Computed values

SCAN+rVV10 predicts that PtFeP2 (space group P2_1/m, No. 11) has a DOS within ~0.2 eV of EF of 0.325 states/eV per atom, a spin polarization P close to the Fermi level of 52.98 % and a largest local magnetic moment (spin contribution) of 0.461 Bohr magnetons.
Experimentally, CoNi (Fm-3m) has a saturation moment per atom of 1.2 μB (extrapolated to 0 K and infinite field, magnetic induction). r²SCAN predicts that CoNi (space group Pm-3m, No. 221) has a total magnetic moment per atom of 1.34 μB/atom.
EAM (force field) predicts that α2-Ti3Al (+3.6% shear strain between [1-100] and [0001]) has a strain energy Es of 1.792 meV atom⁻¹ and a shear stress of 0.862 GPa.
HSE06 predicts that Al5P4Sb (space group R3m, No. 160) (-0.75% uniaxial strain along [0001]) has a calculated direct gap Eg,dir of 1.444 eV, a strain energy Es of 0.612 meV atom⁻¹ and an applied uniaxial stress (σ > 0 for tension) of -1.118 GPa.
As measured, unstrained SnBr2 (Pnma) has a band gap of 3.4 eV. MS1 predicts that SnBr2 (space group Pnma) (+1.5% uniaxial strain along [001]) has a calculated bandgap of 2.67 eV.
r2SCAN+D3(BJ) predicts that SbTeSe4 (space group C2/c, No. 15) (+0.75% biaxial strain in the (001) plane) has a lattice parameter a of 13.53 Å, a unit-cell parameter b of 7.833 Å, a cell length c of 12.47 Å, a ρ of 5.778 g/cm^3, a mean nearest-neighbour distance of 2.795 Å and a min. Te–1NN distance of 2.795 Å.
SevenNet-0+D3(BJ) (machine-learned potential) predicts that BaPbBr (space group R-3m, No. 166) has a Hill shear modulus of 4.44 GPa, a Young's modulus (Voigt–Reuss–Hill average) of 12.62 GPa, an elastic stiffness constant C11 of 33.27 GPa, an elastic stiffness constant C12 of 27.28 GPa, an elastic stiffness constant C13 of 22.58 GPa and an elastic stiffness constant C33 of 30.59 GPa.
DSH gives C12H14N4O6Zn (space group P-1) (at 1 GPa) a calculated direct gap Eg,dir of 6.057 eV.
MACE-MPA-0 (machine-learned potential) predicts that CoNi3Al4 (space group Pmmm, No. 47) (-1% biaxial strain in the (100) plane) has a strain energy Es of 1.360 meV atom⁻¹ and an average in-plane stress (σxx + σyy)/2 (tensile > 0) of -1.784 GPa.
AM05 predicts that InNiGaF6 (space group P312) (remark: doubtful: it includes the strain energy of another functional's geometry) has an enthalpy of formation of -2.08 eV atom⁻¹.
r2SCAN+rVV10 gives Pt3S4 (space group C2/m) a ⟨d⟩ from the Pt site to its 6 NNs of 2.524 Å.
In the lab, unstrained MgTe (P63mc) shows a volume of 33.00 Å³/atom (diffraction). LDA gives B8 MgTe (+3% biaxial strain in the (0001) plane) a V/N of 26.6 Å³ per atom.
r²SCAN predicts that Y6Ga2O (space group Fm-3m, No. 225) has a bulk elastic modulus of 66 GPa.
rVV10 gives C2N2S3 (space group Pnma, No. 62) (at 8 GPa) a mh* (harmonic average over directions) of 1.675 m0.
PBEsol gives Zn7HgSe7Te (space group P3m1) a V/N of 23.9 Å³ per atom.
HSE06 predicts that Sr4Zn (space group I4/mmm, No. 139) (+2.4% biaxial strain in the (100) plane) has a calculated bandgap of 0.00 eV.